Calculated properties

compound & symmetry & system & theory & volume per atom [Å³/atom] & measured \\
\hline
Al$_{6}$NP$_{3}$Sb$_{2}$ & P3m1, #156 & - & PET-OMAD-S (machine-learned potential) & 21 & - \\
MoW$_{2}$Nb & P2/m, #10 & under biaxial strain of +2% in the (001) plane & AM05 & 16 & - \\
ordered Ge$_{0.4}$Si$_{0.6}$ & R3m, #160 & under biaxial strain of +2% in the (0001) plane & PET-OMat-S (machine-learned potential) & 22 & - \\
Mo$_{3}$NbC$_{2}$N$_{2}$ & P3m1, #156 & under biaxial strain of +3.6% in the (0001) plane & GGA-PBE & 11 & - \\
Ga$_{2}$InPSb$_{2}$ & I$\bar{4}$m2, #119 & - & PET-MAD-S 1.6 (machine-learned potential) & 28 & - \\
AlScGa$_{4}$In$_{2}$Se$_{12}$ & P1, #1 & under biaxial strain of -0.75% in the (010) plane & GGA-PBEsol & 23 & - \\
2H graphite (C) & - & under biaxial strain of +3% in the (0001) plane & vdW-DF & 10 & unstrained C (P63/mmc): volume 8.82 Å³/atom (diffraction) \\
Ti$_{6}$HfN$_{7}$ & I4/mmm, #139 & under biaxial strain of -1% in the (001) plane & PET-OMat-S (machine-learned potential) & 10 & - \\
AuAgO & Cmme, #67 & - & PET-OMAD-S (machine-learned potential) & 17 & - \\
WTaCN & R3m, #160 & +3% strain applied along the [0001] axis & GGA-PBEsol & 11 & - \\
InKBr$_{2}$ & P$\bar{3}$m1, #164 & - & r²SCAN & 36 & - \\
ordered Hf$_{0.25}$Ti$_{0.75}$O$_{2}$ & C222, #21 & +0.75% strain applied along the [100] axis & SevenNet-l3i5 (machine-learned potential) & 12 & - \\
zinc blende InP & - & under biaxial strain of +2% in the (001) plane & GFN1-xTB (tight binding) & 27 & unstrained InP (F-43m): volume 25.27 Å³/atom (diffraction) \\
Ti$_{2}$TaZrSi$_{4}$ & Pmm2, #25 & at 3 gigapascals & PET-OMat-S (machine-learned potential) & 16 & - \\
MoY$_{2}$N$_{2}$O$_{2}$ & P$\bar{6}$m2, #187 & - & GGA-PBEsol & 13 & - \\
ZrGe$_{2}$SiO$_{8}$ & C2, #5 & - & rigid-ion Morse (force field) & 19 & - \\